Computed values

Crystal  Space group  System  Theory  Remark  Calculated band gap [eV]  measured
GeSb₂S₂Te₂  R3m  -  r2SCANh  -  0.78  -
HfZr3C2N2  Cm  -3% biaxial strain in the (001) plane  DFT (LDA)  -  0.00  -
pyrite-type CdS₂  -  +3% uniaxial strain along [111], other dimensions held  HSE06@PBE  -  2.02  -
SrMg2Bi2  P-3m1  +1.2% uniaxial strain along [11-20]  DFT-PBEsol  doubtful  0.53  -
Ni₃PtFe₄  C2/m  -1% biaxial strain in the (001) plane  DFT-PBEsol  -  0.00  -
CuAl2-type CrSb2  I4/mcm  no spin  revTPSS  -  0.00  CrSb2 (marcasite, Pnnm): band gap 0.07 eV
Pb₃Si₃C₄Ge₂  P3m1  -3% uniaxial strain along [1-100], other dimensions held  DFT-PBE  -  0.00  -
Mg₂SSe  R3̄m  -  DFT-PBE  -  1.86  -
h-BN  P63/mmc  -  GW (G₀W₀@LDA)  -  4.93  band gap 6.4 eV (hexagonal, approximate)
TiWO5  I4mm  -  DFT-r2SCAN  -  1.08  -
Rb4HCl3  P4/mmm  -0.5% biaxial strain in the (100) plane  DFT-PBE  -  3.16  -
SnCdNa₂S₄  I4̄2m  -  DFT-PBEsol  -  1.86  -
InBiSb₄Te₉  -  two-dimensional crystal, +0.8% biaxial strain in its plane  HSE06@PBE  -  0.74  -
MgGeN₂  P3m1  at 8 GPa  HSE06@PBE  -  1.79  MgGeN2 (Pna21): band gap 4.28 eV (film, optical transmittance)
InScSe₂Te  -  two-dimensional crystal  DFT-HSE06  -  0.81  -
W3MoS6Te2  Pm  -0.75% biaxial strain in the (001) plane  PBE0@PBE  -  1.79  -